[r2SCAN+D3(BJ)] Hf3S2SeTe3, neutral selenium-on-tellurium antisite (SeTe) in a sheet, 36-atom simulation cell, with respect to the elemental phases: ΔEf = -0.91 eV
[DFT-r2SCAN] LaOPZn(101) (P4/nmm), 10.9 Å slab: surface formation energy = 0.89 J/m2
[PET-MAD-S 1.6 (machine-learned potential)] gamma-ZrH (P42/mmc), (101) surface, 10.8 Å film: surface formation energy = 1.57 J/m2
[rev-vdW-DF2] Cd2HgSSe2(110) (Cmc2_1), 12.8 Å slab: computed Eg (direct) = 0.952 eV
[DFT-r2SCAN] Al3As3In2Sb2 (I-4m2): V/N = 27.7 Å³/atom
[r2SCAN+rVV10] BaMnO8S2 (R-3), neutral hydrogen interstitial (H_i), 36-atom simulation cell, with respect to the elemental phases (remark: doubtful: it includes the strain energy of another functional's geometry): ΔEf = 3.66 eV
[DFT-HSE06] O6Sc2TiV (R3), hafnium-for-scandium substitution (Hf_Sc) (site 2 of 2), dopant: Hf, 25% (remark: not the ground state; doubtful): computed largest spacing between adjacent energy levels near the Fermi level = 3.117 eV, computed energy of the lowest unoccupied state relative to the highest occupied state = 1.448 eV, net spin magnetic moment per cell = 5 Bohr magnetons, maximum local spin moment = 2.524 Bohr magnetons
[PBEsol+DMFT] AsCrPd(10-10) (P-62m), 16.8 Å slab: largest screened d-shell local moment in the paramagnetic phase = 4.285 Bohr magnetons, largest instantaneous d-electron local moment = 4.380 Bohr magnetons
[DFT-PBEsol] AsMnO8Y2 (I-4m2), neutral oxygen vacancy (VO) (next to 1 Mn), supercell size: 36 atoms (remark: doubtful: the moment doesn't fit the electron count, so bands are partly filled on this k-mesh): net spin magnetic moment per cell = 6.492 Bohr magnetons, maximum local spin moment = 1.734 Bohr magnetons
[WC] CoFeSb2Ti2(110) (I-42d), 6.2 Å slab: net magnetization = 0.18 μ_B/atom
[DFT-HSE06] BiCaMg(100) (I4/mmm), 4.5 Å slab: computed Eg (direct) = 0.540 eV
[AM05] Si3Ti2 (P6_3/mmc), zirconium-for-titanium substitution (ZrTi), 1 in every 16 substituted: average DOS within approximately ±0.4 eV of the Fermi level = 0.558 states/eV per atom
[SCAN+rVV10] CrIr6Mn (P-6m2): average DOS within approximately ±0.4 eV of the Fermi level = 0.719 states/eV per atom, spin polarization near the Fermi level = 48.90 %, maximum local spin moment = 2.940 Bohr magnetons, ΔE_mix vs. P63/mmc CrIr3 and P63/mmc MnIr3 = -5.284 meV/atom
[HISS] InNb3 (P4/mmm): V/N = 18.6 Å³/atom; vs observed: InNb3 (Pm-3n): volume = 18.64 Å³/atom (diffraction)
[r2SCAN-L] HfIr2Ni2Zr (Pm) (remark: doubtful: it includes the strain energy of another functional's geometry): ΔE_mix vs. Cmcm HfIrNi and Cmcm ZrIrNi = 1.071 meV/atom
[BEEF-vdW] Al3Ca2GaMg10 (C2) (remark: doubtful: it includes the strain energy of another functional's geometry): ΔE_mix vs. Immm CaMg5Ga2 and Immm CaMg5Al2 = 10.38 meV/atom
[MACE-MPA-0 (machine-learned potential)] Hg4Se2Te3Zn (Cm): transverse wave speed cT in a polycrystalline solid = 1.426 km/s, Debye temperature from elastic wave velocities = 148.5 K
[DFT-HSE06] CdPb2Se2Te (Immm): computed Eg = 0.24 eV
[PBEsol+DMFT] Co3Cr, film, in (0001) orientation,, thickness ~8 Å, Ni replacing the outermost Co atoms: largest screened d-shell local moment in the paramagnetic phase = 2.856 Bohr magnetons, largest instantaneous d-electron local moment = 3.348 Bohr magnetons
[DFT-HSE06] CsTaP2O8 (C2/m), Si substituting for P, 1 in 6: computed largest spacing between adjacent energy levels near the Fermi level = 2.934 eV, computed energy of the lowest unoccupied state relative to the highest occupied state = 2.269 eV, net spin magnetic moment per cell = 1 Bohr magnetons, maximum local spin moment = 0.734 Bohr magnetons
[DFT-PBEsol] Au2GaSrZn(100) (I-4m2), 10.7 Å slab: computed Eg = 0.00 eV
[HSEsol] AlInNi2Pd2Ti2 (P-4m2), lithium-for-palladium substitution (LiPd), 1 in every 8 substituted: average DOS within approximately ±0.4 eV of the Fermi level = 0.518 states/eV per atom
[PET-OMat-S (machine-learned potential)] Co3Ti(0001) (R-3m), 12.3 Å slab: surface formation energy = 2.17 J/m2
[SOGGA] dolerophanite (Cu2O5S), phosphorus-for-oxygen substitution (PO) (site 3 of 4), 1 in every 20 substituted (remark: doubtful: it includes the strain energy of another functional's geometry): energy of substitution = 2.25 eV
[r2SCAN+D3(BJ)-ATM] GeN4Y2Zn (Pm), sulfur-for-nitrogen substitution (SN) (next to 2 Ge), 1 in every 16 substituted: energy of substitution = -1.89 eV
[DFT (LDA)] AlTa3(001) (Cmcm), 9.3 Å slab (remark: doubtful: it includes the strain energy of another functional's geometry): surface formation energy = 2.52 J/m2
[HISS] Bi2CsMg2Rb (P4mm), neutral rubidium-on-cesium antisite (RbCs), supercell size: 48 atoms: computed largest spacing between adjacent energy levels near the Fermi level = 1.133 eV, computed energy of the lowest unoccupied state relative to the highest occupied state = 1.133 eV
[r2SCAN+rVV10] As2CoMo(10-10) (P6_3/mmc), 5.9 Å slab: electron work function = 4.79 eV
[DFT-HSE06] GaNi3Pt4(100) (I4/mmm), 9.6 Å slab (remark: doubtful: the cells may be in different spin or electronic states, so their differences needn't come from the stated change): average DOS within approximately ±0.2 eV of the Fermi level = 0.293 states/eV per atom, spin polarization near the Fermi level = -7.61 %, maximum local spin moment = 1.383 Bohr magnetons
[HISS+SOC] LaScO3 (P21/m), (001) surface, 12.8 Å film: computed Eg (direct) = 5.448 eV; vs observed: bulk LaScO3 (Pnma): band gap = 6.0 eV (onset of optical conductivity)
[PET-OMat-S (machine-learned potential)] Al5Ni3Ru2(100) (Cmmm), 4.1 Å slab: surface formation energy = 1.93 J/m2
[DFT-r2SCAN] Bi8Ni3Y4 (P-4m2), neutral nickel vacancy (VNi) (site 3 of 3), 30-atom simulation cell, with respect to the elemental phases: ΔEf = 0.44 eV